Simulation summary

Formula  Symmetry  System  Theory  Remark  Result  observed
HfWSiGeO8  Imm2  -  SevenNet-0 (machine-learned potential)  -  volume per atom 10.6 Å³ per atom  -
TaNb3N4  R-3m  at 1.5 GPa  LDA  -  mean density of states in a window of roughly ±0.2 eV centred on EF 0.453 states/eV per atom  -
Y2HfTiO7  #8  pressurized to 2.5 GPa  r²SCAN  -  unit cell dimension a 25.52 Å; b-axis length 3.715 Å; cell parameter along the c axis 5.755 Å; ρ 6.294 g/cm3; ⟨dNN⟩ 1.981 Å; shortest Y–neighbor distance in the first coordination shell 2.178 Å  -
SnPtS4  #164  with the lattice vectors of SnPtSe4  rVV10  -  computed E_gap 0.37 eV  -
ordered In0.5GaAl0.5S3  #146  -  HSE06@PBE  -  computed min. direct gap 1.712 eV  -
β-MgPd3  #221  -  PBE  doubtful  ⟨vF⟩ 3.487 10⁵ m/s  -
ordered Hg0.5Zn0.5S  #156  biaxially strained by -2.4% in the (0001) plane  LDA  -  softest optical mode frequency at q = 0 (negative if unstable) 33.31 1/cm  -
FePtCo6  #123  -  LAK  -  mean density of states in a window of roughly ±0.2 eV centred on EF 0.689 states/eV per atom; near-EF spin polarization -69.15 %; largest single-site spin moment (m_max) 2.863 μB  -
TiTaNb2N4  #10  pressurized to 2.5 GPa  PBE  -  unit cell dimension a 5.332 Å; b-axis length 3.084 Å; cell parameter along the c axis 5.373 Å; ρ 9.371 g/cm3; ⟨dNN⟩ 2.159 Å  -
Zn4ZrP2As2  P4/mmm  -1% biaxial strain in the (001) plane  PBE  -  mean density of states in a window of roughly ±0.2 eV centred on EF 0.185 states/eV per atom  -
YSc2In2N5  #44  biaxially strained by -2% in the (001) plane  r2SCAN+D3(BJ)+SOC  -  computed min. direct gap 1.265 eV  -
ZrTe2I2  -  sheet  PET-OMat-S (machine-learned potential)  without LO-TO splitting  top zone-centre optical mode 225 1/cm  -
Ag2NiSn  #59  pressurized to 5 GPa  TPSS  -  computed E_gap 0.00 eV  -
TiTaVN3  #44  -  PET-OMat-S (machine-learned potential)  -  formation energy per atom -1.27 eV per atom  -
ordered Cs0.5K0.5Cl  #63  -  PBEsol  -  ρ 2.913 g/cm3; ⟨dNN⟩ 3.117 Å; unit cell dimension a 4.290 Å; b-axis length 21.49 Å; cell parameter along the c axis 6.008 Å; average of the 5 shortest interatomic distances from the K site 3.023 Å  -
LaMnAu2  #123  -  revPBE  -  computed E_gap 0.00 eV  -
Ba2BiTaO6  C2/m  -  HSE06@PBE  -  computed min. direct gap 3.749 eV  Ba2BiTaO6 (R-3): band gap = 3.2 eV (film, 40 nm, optical absorption)
platinum(IV) sulfide (PtS2)  -  isolated sheet, biaxial in-plane strain ε = +1.2%  GFN1-xTB (tight binding)  -  softest optical mode frequency at q = 0 (negative if unstable) 252.7 1/cm  -
Sc2Ni2N3Cl3  #187  -  PBE  -  magnetic moment per atom 0.24 μ_B/atom  -
Hg2B2O5  #2  -  PBEsol  doubtful: it relaxed to a cell whose proportions differ from the given one's by over 8%  volume per atom 14.3 Å³ per atom  -
CsLuS2O8  C2/m  +0.5% biaxial strain in the (100) plane  PBE  -  unit cell dimension a 9.369 Å; b-axis length 5.444 Å; cell parameter along the c axis 8.852 Å; ρ 3.678 g/cm3; ⟨dNN⟩ 1.691 Å; shortest Cs–neighbor distance in the first coordination shell 3.324 Å  -
Ag  Fm-3m  -  r²SCAN  -  volume per atom 17.3 Å³ per atom  volume = 17.05 Å³/atom (293 K, diffraction)
ordered Ga0.4Al0.6As0.6Sb0.4  #160  -  MACE-MPA-0 (machine-learned potential)  -  incompressibility 61 GPa  -
A15 V3Pb  Pm-3n  -0.8% uniaxial strain along [111]  LDA  -  volume per atom 14.8 Å³ per atom  unstrained V3Pb (Pm-3n): volume = 15.04 Å³/atom (diffraction)
AlB3Sb4  #215  sheared by +2.25% between the [001] and [110] axes  RPBE+D3(BJ)  doubtful: it includes the strain energy of another functional's geometry  strain energy 1.737 meV/atom  -
Li2CdSiS4  #82  uniaxial [001] strain of -2%  r²SCAN  -  volume per atom 20.9 Å³ per atom  -
VSeS  P-6m2  -  SevenNet-l3i5 (machine-learned potential)  doubtful: it includes the strain energy of another functional's geometry  formation energy per atom -0.76 eV per atom  -
CuZn3O4  C2/m  -  LDA  -  shortest Cu–neighbor distance in the first coordination shell 1.982 Å; longest Cu bond length in the first coordination shell 1.982 Å  -
TaNbAsP  Pc  -0.8% biaxial strain in the (010) plane  MACE-MPA-0 (machine-learned potential)  -  volume per atom 16.3 Å³ per atom  -
ordered Ga0.25Al0.75N  #8  Cm ordered phase, 46% dissimilar pairs  HSE06  -  computed E_gap 4.92 eV  Ga0.25Al0.75N (alloy, wurtzite, P63mc): band gap = 5.25 eV (film, 300 K, deep-UV photoluminescence)
Fe3Au  #221  -  PBEsol  doubtful  ⟨vF⟩ 3.405 10⁵ m/s  -
B1 potassium hydride  -  -  PET-OMat-S (machine-learned potential)  -  volume per atom 23.2 Å³ per atom  volume = 23.15 Å³/atom (diffraction)